Relaxed structures from a DFT study of H on N's site in BN (F-43m)

They can include metastable forms and reference structures, such as a clean host or a free molecule. Learned potentials proposed many of the starting structures, and made any amorphous part.

A periodic cell (B64HN63, charge -3, atomic moments summing to 0.8 μB), relaxed in r2SCAN with forces of up to 0.19 eV/Å left:
128
Lattice="-7.2194 0 7.2194 0 7.2194 7.2194 -7.2194 7.2194 0" pbc="T T T"
B -3.6 1.8 1.804
B -5.411 3.612 1.804
B -7.208 5.432 1.797
B -8.997 7.222 1.796
N -2.708 2.704 2.706
N -4.507 4.503 2.705
N -6.303 6.3 2.717
N -8.13 8.126 2.717
B -5.412 1.798 3.624
B -7.219 3.613 3.609
B -3.618 3.594 3.618
B -9.015 5.416 3.602
B -5.423 5.411 3.607
B -10.817 7.211 3.609
B -7.209 7.221 3.587
B -9.019 9.008 3.607
N -4.516 2.694 4.516
N -6.316 4.52 4.496
N -2.708 4.502 4.513
N -8.114 6.317 4.501
N -4.507 6.31 4.513
N -9.91 8.114 4.495
N -6.31 8.12 4.506
N -8.12 9.923 4.513
B -7.208 1.826 5.431
B -9.016 3.613 5.406
B -5.449 3.574 5.443
B -10.817 5.415 5.406
B -7.219 5.409 5.405
B -3.618 5.398 5.423
B -12.604 7.224 5.433
B -9.022 7.211 5.406
B -5.411 7.214 5.407
B -10.858 8.98 5.445
B -7.217 9.019 5.407
B -9.032 10.813 5.424
N -6.404 2.775 6.241
N -11.658 8.026 6.241
N -8.132 4.527 6.305
N -4.517 4.499 6.322
N -9.903 6.298 6.306
N -6.312 6.314 6.312
N -2.709 6.31 6.312
N -8.116 8.118 6.312
N -4.507 8.12 6.313
N -9.932 9.914 6.321
N -6.311 9.923 6.313
N -8.12 11.722 6.312
B -9 1.804 7.214
B -10.82 3.61 7.211
B -7.205 3.583 7.194
B -12.626 5.431 7.214
B -9.02 5.411 7.203
B -5.412 5.393 7.22
B -10.85 7.227 7.193
B -7.217 7.213 7.213
B -3.6 7.214 7.219
B -9.038 9.018 7.219
B -5.409 9.022 7.216
B -7.217 10.83 7.219
B -9.018 12.631 7.228
H -12.85 8.865 7.286
B -10.859 10.79 7.257
N -8.148 2.738 8.117
N -9.922 4.508 8.115
N -6.31 4.508 8.116
N -11.693 6.281 8.117
N -8.116 6.315 8.116
N -4.506 6.314 8.118
B -13.536 8.112 8.126
N -9.923 8.12 8.117
N -6.312 8.119 8.117
N -2.701 8.12 8.116
N -8.117 9.924 8.118
N -4.507 9.923 8.116
N -9.909 11.741 8.121
N -6.31 11.73 8.115
N -8.128 13.52 8.11
N -11.66 9.991 8.209
B -7.211 1.843 9.022
B -9.021 3.609 9.008
B -10.822 5.409 9.008
B -7.209 5.401 9.015
B -12.589 7.218 9.023
B -9.03 7.221 9.015
B -5.406 7.213 9.024
B -10.851 9.045 9.012
B -7.218 9.024 9.024
B -12.604 10.8 9.012
B -9.022 10.832 9.027
B -10.817 12.628 9.027
N -8.119 4.511 9.924
N -9.919 6.311 9.925
N -6.311 6.314 9.92
N -8.116 8.119 9.92
N -4.506 8.118 9.921
N -9.903 9.929 9.938
N -6.312 9.924 9.921
N -11.721 11.748 9.938
N -8.113 11.736 9.918
N -9.914 13.537 9.918
N -11.692 8.118 9.956
N -13.532 9.958 9.956
B -9.02 5.41 10.826
B -10.822 7.229 10.83
B -7.209 7.221 10.834
B -12.625 9.024 10.809
B -9.02 9.034 10.825
B -14.421 10.828 10.829
B -10.818 10.832 10.822
B -12.616 12.63 10.826
N -8.119 6.311 11.723
N -9.921 8.12 11.728
N -6.312 8.119 11.726
N -11.721 9.928 11.73
N -8.132 9.93 11.708
N -13.53 11.728 11.728
N -9.918 11.732 11.722
N -11.72 13.517 11.708
B -9.023 7.227 12.627
B -10.821 9.025 12.627
B -12.624 10.829 12.627
B -14.422 12.627 12.627
N -8.149 8.118 13.495
N -9.924 9.927 13.527
N -11.722 11.726 13.527
N -13.532 13.5 13.496
B -7.21 7.219 14.388
